Simulation summary

Crystal  Space group  Theory  Volume [Å³/atom]  observed
InSe2  C2/m  r2SCAN+rVV10  26.1  -
tetragonal SmAu2Si2  I4/mmm, No. 139  DFT (r2SCAN)  18.7  -
Nb12GaSn3  Pmmm  DFT (r2SCAN)  18.3  -
tetragonal Li2PbGeS4  I-42m, No. 121  DFT (r2SCAN)  20.9  -
orthorhombic BaCd  Cmcm, No. 63  r2SCAN+rVV10  39.0  -
AuSi  Imma  r2SCAN+rVV10  19.5  -
tetragonal PdCr2O6  P42/mnm, No. 136  r2SCAN+U  9.8  -
AuIn  Pm-3m  DFT (r2SCAN)  20.7  -
orthorhombic K2CuAs  Cmcm, No. 63  hybrid DFT (HSE06)  28.4  -
CaV2O6  C2/m  DFT (r2SCAN)  14.2  -
Ag2MgGeO4  Pc  DFT (r2SCAN)  13.8  -
tetragonal niobium phosphide  I41md, No. 109  DFT (r2SCAN)  16.0  -
monoclinic Ta4Mo3  C2/m, No. 12  DFT (r2SCAN)  16.8  -
monoclinic lithium hafnate  C2/c, No. 15  DFT (r2SCAN)  9.9  -
cubic TiNiSb  F-43m, No. 216  DFT (PBEsol)  16.9  volume 16.92 Å³/atom (diffraction)
rhombohedral Mn2Pd4GaSb  R-3m, No. 166  DFT (r2SCAN)  15.7  -
rock-salt tin antimonide  -  r2SCAN+rVV10  28.4  volume 28.79 Å³/atom (diffraction)
rhombohedral Ti2VMo2  R-3m, No. 166  DFT (r2SCAN)  15.4  -
cubic strontium titanate  Pm-3m, No. 221  hybrid DFT (HSE06)  11.8  volume 11.91 Å³/atom (diffraction)
rhombohedral CdGaSbTe  R3m, No. 160  r2SCAN+rVV10  31.4  -
Sc4Ir3  R-3m  r2SCAN+D4  18.4  -
tetragonal SrBiSe2F  P4/nmm, No. 129  optB86b-vdW  25.2  -
hexagonal Y5CuPb3  P63/mcm, No. 193  DFT (r2SCAN)  27.1  -
double perovskite Sr2AlSbO6  -  hybrid DFT (HSE06)  11.7  -